[HSE06 hybrid DFT] C12H12CdCl2N2O2 (space group P-1, triclinic): computed least direct gap = 3.89 eV, computed band gap with spin-orbit coupling = 3.64 eV
[HSE06 hybrid DFT] Li3CuU2Se6 (space group P-1, triclinic): computed least direct gap = 2.04 eV
[HSE06 hybrid DFT] delafossite silver indium oxide: computed least direct gap = 2.52 eV, computed band gap with spin-orbit coupling = 1.61 eV [measured: smallest direct gap = 3.0 eV (3-layer polytype, powder, diffuse reflectance), optical gap = 2.1 eV (from a Tauc plot, at an unstated temperature, by diffuse reflectance, on a powder)]
[HSE06 hybrid DFT] TlBiCdCl6 (space group P-31c, trigonal): computed least direct gap = 4.32 eV, computed band gap with spin-orbit coupling = 3.20 eV, computed least direct gap with spin-orbit coupling = 3.20 eV